{"compound": "Ta3Nb3W4Mo4", "space_group": "Amm2, #38", "system": "Amm2 order with 50% unlike pairs", "method": "r²SCAN", "volume [Å³/atom]": 17}
{"compound": "ScPd8", "space_group": "I4/mmm, #139", "method": "LDA", "density of states within about 0.2 eV of the Fermi level [states/eV per atom]": 1.097}
{"compound": "La2NOCl", "space_group": "P3m1, #156", "method": "HSE06+BSE", "remark": "doubtful", "binding energy of the lowest direct exciton [eV]": 0.536, "refractive index at 589 nm with excitons": 2.334}
{"compound": "Y3PdIn5", "space_group": "P-62m, #189", "system": "-0.75% uniaxial strain along [1-100]", "method": "GGA-PBEsol", "calculated band gap [eV]": 0.0}
{"compound": "Ni3In", "space_group": "Pm-3m", "method": "TPSS", "volume [Å³/atom]": 13}
{"compound": "Sc2OsCu", "space_group": "P4/mmm, #123", "method": "PET-OMat-S (machine-learned potential)", "remark": "without LO-TO splitting", "highest zone-center phonon [cm-1]": 299}
{"compound": "Co3AuIn5Sn3", "space_group": "Cm, #8", "method": "SevenNet-0 (machine-learned potential)", "bulk modulus [GPa]": 85}
{"compound": "In3B2Sb5", "space_group": "C2/m, #12", "method": "r²SCAN", "density of states within about 0.2 eV of the Fermi level [states/eV per atom]": 0.390}
{"compound": "Mo2Ir3Co3", "space_group": "P-6m2, #187", "method": "PET-OMat-S (machine-learned potential)", "remark": "without LO-TO splitting", "highest zone-center phonon [cm-1]": 241}
{"compound": "WMo2S2Se4", "space_group": "Cm", "method": "PET-OMAD-S (machine-learned potential)", "remark": "doubtful: it includes the strain energy of another functional's geometry", "formation energy [eV/atom]": -0.8}
{"compound": "ε-Ti2N", "lab value": "formation enthalpy -397.4 kJ/mol (handbook value quoted as experimental)", "method": "GGA-PBEsol", "formation energy [eV/atom]": -1.5}
{"compound": "Li3NpS4", "space_group": "Fmmm", "method": "MACE-MPA-0 (machine-learned potential)", "volume [Å³/atom]": 19}